1. O3-NaTiO2, neutral sodium antisite on the titanium site, 28-atom supercell: PW91 density of states N(E) averaged over approximately EF ± 0.4 eV 0.313 states/eV per atom, spin polarization near EF 29.86 %, net spin magnetization integrated over the cell 2.909 Bohr magnetons, largest single-site spin moment (m_max) 0.422 Bohr magnetons
2. TiNb2CN2 (space group P-3m1): DFT (PBEsol) density of states N(E) averaged over approximately EF ± 0.4 eV 0.431 states/eV per atom
3. perovskite MgCNi3, neutral nickel antisite on the magnesium site, 35-atom supercell: DFT (PBE) (remark: doubtful) density of states N(E) averaged over approximately EF ± 0.4 eV 0.781 states/eV per atom, spin polarization near EF -9.66 %
4. PbCdS2 (space group P4/mmm): DFT (PBE) density of states N(E) averaged over approximately EF ± 0.4 eV 0.134 states/eV per atom
5. HfMoN2 (space group P-6m2): DFT (PBEsol) density of states N(E) averaged over approximately EF ± 0.4 eV 0.277 states/eV per atom
6. RhIrO4 (space group Cmmm), neutral Ir-on-Rh antisite, 24-atom cell: DFT (PBE) density of states N(E) averaged over approximately EF ± 0.4 eV 0.511 states/eV per atom
7. HfZrTaN3 (space group C2): DFT (PBEsol) density of states N(E) averaged over approximately EF ± 0.4 eV 0.333 states/eV per atom
8. TiHfCN (space group R-3m): DFT (PBE) density of states N(E) averaged over approximately EF ± 0.4 eV 0.304 states/eV per atom
9. CaHgGeSb2 (space group P-6m2), substitutional scandium on the calcium site, Sc doping level: 25%: DFT (PBEsol) density of states N(E) averaged over approximately EF ± 0.4 eV 0.421 states/eV per atom
10. IrNi3Ge2Si2 (space group Pm), substitutional arsenic on the silicon site (6-fold site), As doping level: 25%: DFT (PBEsol) density of states N(E) averaged over approximately EF ± 0.4 eV 0.341 states/eV per atom
11. Li11Mg (space group P-6m2), neutral magnesium antisite on the lithium site (site 1 of 6), 48-atom supercell: PW91 density of states N(E) averaged over approximately EF ± 0.4 eV 0.444 states/eV per atom
12. SnCSi6 (space group P-42m), substitutional antimony on the silicon site (next to 1 C), substituted fraction x = 1/24: r2SCAN meta-GGA density of states N(E) averaged over approximately EF ± 0.4 eV 0.157 states/eV per atom
13. TaWCN (space group Pmm2), neutral tantalum vacancy defect, 32-atom supercell: DFT (PBE) density of states N(E) averaged over approximately EF ± 0.4 eV 0.211 states/eV per atom
14. Au5CuSn6 (space group P-3m1): r2SCAN+rVV10 (remark: doubtful) density of states N(E) averaged over approximately EF ± 0.4 eV 0.300 states/eV per atom
15. face-centered cubic Ru: DFT (PBE) density of states N(E) averaged over approximately EF ± 0.4 eV 1.012 states/eV per atom
16. fcc Cu, neutral vacancy, 27-atom supercell: DFT (PBEsol) density of states N(E) averaged over approximately EF ± 0.4 eV 0.270 states/eV per atom
17. BeCo (space group Pm-3m), substitutional copper on the beryllium site, substituted fraction x = 1/16: r2SCAN meta-GGA density of states N(E) averaged over approximately EF ± 0.4 eV 0.818 states/eV per atom, spin polarization near EF -66.23 %, largest single-site spin moment (m_max) 0.792 Bohr magnetons
18. Fe5Co2Ni3 (space group P4/mmm), substitutional zinc on the iron site (next to 8 Co and 4 Fe), Zn doping level: 20%: r2SCAN meta-GGA density of states N(E) averaged over approximately EF ± 0.4 eV 0.670 states/eV per atom, spin polarization near EF -57.57 %, net spin magnetization integrated over the cell 16.33 Bohr magnetons, largest single-site spin moment (m_max) 2.895 Bohr magnetons
19. GeSi8C3 (space group P3m1), neutral germanium antisite on the silicon site (site 5 of 8), 36-atom supercell: DFT (PBEsol) density of states N(E) averaged over approximately EF ± 0.4 eV 0.218 states/eV per atom
20. Hf3TaSe7Te (space group P3m1), neutral selenium vacancy defect (site 7 of 7), 36-atom supercell: DFT (PBE) density of states N(E) averaged over approximately EF ± 0.4 eV 0.404 states/eV per atom
21. Cu2MnSnS4 (space group Fmm2): DFT-LDA density of states N(E) averaged over approximately EF ± 0.4 eV 0.276 states/eV per atom, spin polarization near EF 19.26 %, largest single-site spin moment (m_max) 3.736 Bohr magnetons; vs experiment: Cu2MnSnS4 (I-42m): ordered moment = 4.28 μB (single crystal, for Mn, 2 K, single-crystal neutron diffraction)
22. TiVSi4 (space group P2/c): DFT-LDA density of states N(E) averaged over approximately EF ± 0.4 eV 0.374 states/eV per atom
23. GeSi3C3Sn (space group P3m1), neutral silicon antisite on the tin site, 32-atom supercell: DFT (PBEsol) (remark: doubtful) density of states N(E) averaged over approximately EF ± 0.4 eV 0.171 states/eV per atom
24. Cs3Y3N2 (space group P-62m), neutral Cs vacancy, 24-atom cell: DFT (PBE) density of states N(E) averaged over approximately EF ± 0.4 eV 0.899 states/eV per atom
25. PdPt3Hg2Te6 (space group P-3m1): r2SCAN meta-GGA density of states N(E) averaged over approximately EF ± 0.4 eV 0.248 states/eV per atom, ΔE_mix vs. P-3m1 Pt2HgTe3 and P-3m1 Pd2HgTe3 5.012 meV per atom
26. AuAg9In2 (space group P4/mmm): DFT-LDA (remark: doubtful) density of states N(E) averaged over approximately EF ± 0.4 eV 0.264 states/eV per atom
27. bcc Cr, neutral hydrogen interstitial, 32-atom supercell: TPSS density of states N(E) averaged over approximately EF ± 0.4 eV 0.786 states/eV per atom
28. WMoN2 (space group P63/mmc), neutral Mo-on-W antisite, under +0.75% of biaxial strain in the (0001) plane (on the ordered crystal's own axes), 32-atom cell: SCAN density of states N(E) averaged over approximately EF ± 0.4 eV 0.389 states/eV per atom
29. NaPb3 (space group Pm-3m): DFT (PBEsol) density of states N(E) averaged over approximately EF ± 0.4 eV 0.416 states/eV per atom
30. ordered Hf0.5Ti0.5Si2 (space group F222): DFT (PBEsol) density of states N(E) averaged over approximately EF ± 0.4 eV 0.352 states/eV per atom
31. RuO2 (space group P42/mnm), substitutional fluorine on the oxygen site, F doping level: 25%: DFT (PBE) density of states N(E) averaged over approximately EF ± 0.4 eV 0.513 states/eV per atom
32. LaRu2Si2 (space group I4/mmm), substitutional antimony on the silicon site, substituted fraction x = 1/10: r2SCAN meta-GGA density of states N(E) averaged over approximately EF ± 0.4 eV 0.438 states/eV per atom